Stillinger-Weber (force field) run on tetragonal Zn5SSe4 [I-4m2] (remark: without LO-TO splitting) finished: ω_max(Γ) = 434 cm^-1
GGA-PBEsol run on cubic HfTaNbAu [F-43m] finished: θD^el = 260.1 K
GGA-PBEsol run on trigonal CoAg3C6N6 [P-31m] finished: formation energy per atom = 0.39 eV atom⁻¹
OFR2 run on orthorhombic ScPdAg [Cmcm], on the lattice of ScPdZn finished: mean density of states in a window of roughly ±0.2 eV centred on EF = 0.564 states/eV per atom
r2SCAN+rVV10 run on rhombohedral AlTe [R-3m], +1.5% biaxial strain in the (0001) plane finished: V/N = 32.1 Å³ per atom
LDA run on trigonal In2NP [P3m1], +1.5% biaxial strain in the (0001) plane finished: elastic strain energy = 3.959 meV per atom, mean biaxial stress (tension positive) = 2.110 GPa
GGA-PBEsol run on fergusonite LaNbO4 [C2/c] finished: V/N = 13.6 Å³ per atom [measured: volume 13.85 Å³/atom (diffraction)]
r2SCAN+rVV10 run on HgCdSSe [Pmm2] finished: V/N = 27.1 Å³ per atom
HSE run on cubic MgYCo4 [F-43m] finished: total magnetic moment per atom = 0.99 Bohr magnetons per atom
LDA run on hexagonal RhAl3 [P63/mmc] finished: mean density of states in a window of roughly ±0.2 eV centred on EF = 0.209 states/eV per atom
LDA run on tetragonal PdCuAsSe [P4/nmm] finished: formation energy per atom = -0.02 eV atom⁻¹
r²SCAN run on orthorhombic BaCaZnAs2 [Cmc21] finished: calculated density = 4.881 g/cm^3, mean distance to the closest neighbouring atom = 2.797 Å, cell length a = 4.346 Å, b-axis length = 17.29 Å, c = 7.110 Å, mean first-shell distance ⟨R⟩ for the As site = 2.917 Å
SevenNet-0 (machine-learned potential) run on rhombohedral CdHg2Zn2O5 [R3m] (remark: without LO-TO splitting) finished: ω_max(Γ) = 514 cm^-1
GGA-PBEsol run on orthorhombic Ba4SeS2Te [Pmmm] finished: B0 = 40 GPa
MACE-MPA-0 (machine-learned potential) run on monoclinic V2TiMoSi4 [Pm] (remark: without LO-TO splitting) finished: ω_max(Γ) = 414 cm^-1
rev-vdW-DF2 run on rhombohedral SnS2 [R-3m], +1.6% biaxial strain in the (0001) plane, other dimensions held finished: elastic strain energy = 5.362 meV per atom, mean biaxial stress (tension positive) = 2.225 GPa